First-principles data

* S2Se4Sn3, freestanding sheet, biaxially strained in plane by +1.6%: PBEsol (remark: doubtful) ionization energy 6.11 eV
* AlN: PBEsol (remark: without LO-TO splitting) ω_max(Γ) 715 1/cm [measured: AlN (F-43m): highest zone-centre phonon 646 cm⁻¹ (film, infrared spectroscopic ellipsometry)]
* CPb2Si in P-6m2, No. 187: r2SCAN+rVV10 heat of formation 1.69 eV per atom
* ScIn2AlN4 in P-42m: PBEsol electron effective mass m* 0.21 mₑ
* GaN, uniaxial strain ε = +1.5% along [11-20]: Tersoff (force field) E_strained − E_unstrained 2.066 meV per atom, axial stress under uniaxial loading (tensile positive) 3.931 GPa
* MgSSeZn in P3m1, No. 156: PBE0@PBE calculated Eg^dir 3.391 eV
* antiperovskite CMgNi3, at p = 9 GPa: PBE near-Fermi-level density of states (DOS, window half-width ≈ 0.2 eV) 0.856 states/eV per atom, intraband plasma frequency ωp (isotropic average) 3.401 eV, orientationally averaged ρλ figure of merit 11.00 10⁻¹⁶ Ω m² [measured: CMgNi3 (Pm-3m) at ambient pressure: plasma energy 2.11 eV (polycrystal, 300 K, Drude-Lorentz fit to infrared conductivity)]
* ordered Ge0.5Si0.5O2 in Imm2, No. 44: MACE-MPA-0+D3(BJ) (machine-learned potential) volume per atom 19.0 Å3/atom
* S4SnZr, freestanding sheet, uniaxial ΔL/L0 = +3% along the in-plane direction orthogonal to a shortest lattice vector: PBEsol E_strained − E_unstrained 5.655 meV per atom, σ2D (uniaxial, tensile positive) 1.586 N/m
* Al2PAs in Cm, +0.5% uniaxial strain along [100]: GFN1-xTB (tight binding) volume per atom 21.5 Å3/atom
* wurtzite Si0.5Ge0.5: r2SCAN energy relative to the Pmm2 phase 16.19 meV per atom
* B1 LaTe: PBEsol volume per atom 33.3 Å3/atom [measured: volume 33.22 Å³/atom (diffraction)]
* ZrGeO4 in P4/nbm: LAK electron effective mass m* 1.30 mₑ
* Pb2ZrSnO6 in I4mm: PBE volume per atom 14.6 Å3/atom
* MoN2V in P-3m1, No. 164: r2SCAN near-Fermi-level density of states (DOS, window half-width ≈ 0.4 eV) 0.471 states/eV per atom
* rock-salt LaSb in Fm-3m, No. 225: PBE (remark: doubtful) near-Fermi-level density of states (DOS, window half-width ≈ 0.2 eV) 0.137 states/eV per atom
* N2TaV in P-6, No. 174, uniaxial strain ε = -0.75% along [1-100]: LAK (remark: doubtful) near-Fermi-level density of states (DOS, window half-width ≈ 0.4 eV) 0.242 states/eV per atom
* Zr4Cr3N7 in C2/m, -2% uniaxial strain along [100]: PBEsol near-Fermi-level density of states (DOS, window half-width ≈ 0.4 eV) 0.346 states/eV per atom, spin polarisation near the Fermi level -3.18 %, highest spin magnetic moment among all atomic sites 2.515 Bohr magnetons, E_strained − E_unstrained 5.586 meV per atom, axial stress under uniaxial loading (tensile positive) -8.393 GPa
* GeIrMoSi in Pmm2, No. 25, at p = 9 GPa: LDA near-Fermi-level density of states (DOS, window half-width ≈ 0.4 eV) 0.519 states/eV per atom
* beta-GaS in P63/mmc: r2SCAN+D4 calculated bandgap energy 1.84 eV [measured: band gap 2.59 eV (beta polytype, hexagonal, 77 K)]
* MoS8Sn3 in R-3m, No. 166, under biaxial strain of +2% in the (0001) plane, other dimensions fixed: PBE ⟨dNN⟩ 2.520 Å, distance from tin to the closest atom in its first coordination shell 2.634 Å, first-shell Sn bond distance (max.) 2.652 Å
* Ba2SbTaO6 in R-3: PBE calculated Eg^dir 1.876 eV
* FeCoNi6 in R-3m: MEAM (force field) (remark: without LO-TO splitting) ω_max(Γ) 302 1/cm
* GeTe, freestanding sheet: HSE06 electron affinity 3.29 eV
* CsLaTi2S6 in P-6m2: LDA near-Fermi-level density of states (DOS, window half-width ≈ 0.2 eV) 0.293 states/eV per atom
* Ge2N4Si in Cc, No. 9, (001) plane strained biaxially by -1.5%: PBEsol volume per atom 10.5 Å3/atom
* Cu2Se4TiZn in I-42m, No. 121, at p = 4 GPa: revPBE calculated Eg^dir 0.646 eV
* RuCo5 in P2/m: LDA magnetization M 1.24 μ_B/atom
* ordered Hg0.5Zn0.5S in P3m1, No. 156: PBE+D3(BJ) hole effective mass (harmonic mean over directions) 0.233 mₑ, Hill shear modulus 17.70 GPa, Young's modulus (Voigt–Reuss–Hill average) 48.63 GPa, C11 79.78 GPa, C12 51.83 GPa
* Na4MnSiF12 in R-3m: PBEsol magnetization M 0.17 μ_B/atom
* orthorhombic tridymite (O2Si) in C2221, No. 20, [010] axis strained by +4.5%, remaining dimensions unchanged: PBEsol wavenumber of the lowest-lying optical phonon at the Brillouin zone centre (negative if imaginary) 55.20 1/cm, ⟨ε∞⟩ 2.172, static refractive index n(0) averaged over directions 1.474 [measured: unstrained O2Si (amorphous): electronic permittivity 2.25, refractive index 1.46 (glass)]
* alpha-alane (AlH3), uniaxial strain ε = -1% along [0001]: LDA hole effective mass (harmonic mean over directions) 1.137 mₑ, E_strained − E_unstrained 0.276 meV per atom, axial stress under uniaxial loading (tensile positive) -1.150 GPa